First-principles data

Mg3CdZn4O8 in Pm, neutral O vacancy (site 4 of 6), 32-atom cell
functional: r²SCAN
calculated widest gap near the Fermi level: 2.202 eV
calculated gap between filled and empty levels: 2.202 eV

ordered Al0.7In0.1Ga0.2As0.4Sb0.6 in Pm
functional: PET-MAD-S 1.6 (machine-learned potential)
formation energy: -0.35 eV per atom

ordered Hf0.5Ti0.5NBr in P2_1/m
functional: optB88-vdW
formation energy: -1.89 eV per atom

SnGe in Pmma, (001) surface, 18.5 Å film, hydrogen-capped
functional: GGA-PBEsol
calculated band gap: 0.00 eV

Ga4In2Sb3As3 in P3m1, neutral interstitial gallium (Ga_i), supercell of 36 atoms
functional: r²SCAN
calculated gap between filled and empty levels: 0.000 eV

MoSSe in Pm, two-dimensional crystal, 1-layer
functional: PET-MAD-S 1.6+D3(BJ) (machine-learned potential)
cleavage energy: 0.48 J/m²

Si2CGe in P3m1, neutral hydrogen at an interstitial site (H_i), pure-element reservoirs, 36-atom supercell
functional: GGA-PBE
formation energy: 0.37 eV

ordered Ba0.5Sr0.5TiO3 in R3m, vanadium incorporated on the titanium sublattice (site 1 of 2), 1-in-8 replacement
functional: GGA-PBEsol
substitution energy: 2.32 eV

HfSTe in P3m1
functional: LDA (VWN)
density of states within about 0.2 eV of the Fermi level: 0.248 states/eV per atom
mean Fermi velocity: 4.001 10⁵ m/s

(010)-oriented WNbGeSi3 surface in Amm2, 6.9-Å-thick slab
functional: GGA-PBEsol
work function: 4.31 eV

(110)-oriented chalcopyrite InCuSe2 surface in I-42d, 4.1-Å-thick slab
functional: GGA-PBE
ionization potential: 5.26 eV
measured: InCuSe2 (I-42d): ionisation energy 5.65 eV (single crystal, (011) face, photoelectron spectroscopy)

RbZnH3 in Pm-3m
functional: r²SCAN
density of states within about 0.4 eV of the Fermi level: 0.049 states/eV per atom

Al2NP in R-3m, (11-20) surface, 4.7 Å film
functional: GGA-PBEsol
mean distance to the nearest neighbour: 2.083 Å
distance between the film's outermost nuclei: 3.469 Å
shortest distance between two atoms: 1.904 Å

ordered NbAs0.5P0.5 in Imm2
functional: GGA-PBEsol
calculated band gap: 0.00 eV

(100)-oriented CoMo2S4 surface in C2/m, 5.5-Å-thick slab
functional: GGA-PBE
density of states within about 0.2 eV of the Fermi level: 0.918 states/eV per atom

(100)-oriented HfSiO4 surface in Pmn2_1, 6.0-Å-thick slab
functional: GGA-PBEsol
mean distance to the nearest neighbour: 1.745 Å
distance between the film's outermost nuclei: 5.860 Å
shortest distance between two atoms: 1.629 Å

Mo3TiCN3 in P3m1
functional: GGA-PBE
formation energy: -0.51 eV per atom

CoMgF4 in Cmmm
functional: CHGNet 0.3.0 (machine-learned potential)
remark: without LO-TO splitting
highest zone-center phonon frequency: 411 cm⁻¹

NiAl4 in I4/m
functional: PBE+D2
remark: doubtful: it includes the strain energy of another functional's geometry
formation energy: -0.17 eV per atom

TiCu2Al in P4mm, (110) surface, 6.2 Å film
functional: GGA-PBE
density of states within about 0.2 eV of the Fermi level: 0.799 states/eV per atom

Al3Ga2In4Sb3As6 in Cm
functional: PET-OMAD-S (machine-learned potential)
shear modulus (Hill average): 25.92 GPa
Young's modulus (Hill average): 66.91 GPa
highest zone-centre vibration of the computed cell: 314.4 cm⁻¹
energy of mixing from Ga2AlSbAs2 and In2AlSbAs2 in the P3m1 structure: 1.463 meV/atom

(10-10)-oriented RuRe surface in R-3m, 6.3-Å-thick slab
functional: LDA (VWN)
remark: doubtful: it includes the strain energy of another functional's geometry
surface energy: 3.58 J/m²

(100)-oriented Li2GeO3 surface in Cmc2_1, 14.5-Å-thick slab
functional: LAK
ionization potential: 6.57 eV

CdHgZnSe3 in P3m1, (11-20) surface, 8.4 Å film
functional: GGA-PBEsol
electron affinity: 4.45 eV

Cs5RbCl6 in P-3m1, neutral Cl vacancy (site 1 of 3), 36-atom cell
functional: GGA-PBEsol
largest spin moment on one atom: 0.017 μB

(10-10)-oriented SnGa surface in P6_3/mmc, 15.3-Å-thick slab
functional: GGA-PBE
mean distance to the nearest neighbour: 2.816 Å
distance between the film's outermost nuclei: 12.95 Å
shortest distance between two atoms: 2.580 Å

LaPd2Sb2 in P4/nmm, (100) surface, 9.4 Å film
functional: GGA-PBE
mean distance to the nearest neighbour: 2.751 Å
distance between the film's outermost nuclei: 7.699 Å
shortest distance between two atoms: 2.607 Å

Rh, thin film exposing the (110) face, around 13 Å in thickness
functional: GGA-PBE
work function: 4.66 eV

MgO, thin film exposing the (001) face, around 8 angstroms thick, outermost magnesium swapped out for copper
functional: LDA
work function: 5.67 eV

Zn2MgTe3 in Imm2
functional: PET-OMAD-S (machine-learned potential)
volume: 29.7 Å³ per atom

Ba2CaMoO6 in Fm-3m, (110) surface, 11.8 Å film
functional: GGA-PBEsol
mean distance to the nearest neighbour: 2.111 Å
distance between the film's outermost nuclei: 11.21 Å
shortest distance between two atoms: 1.774 Å

MnP-type PtGe
functional: MACE-MPA-0 (machine-learned potential)
volume: 16.8 Å³ per atom
measured: volume 16.08 Å³/atom (diffraction)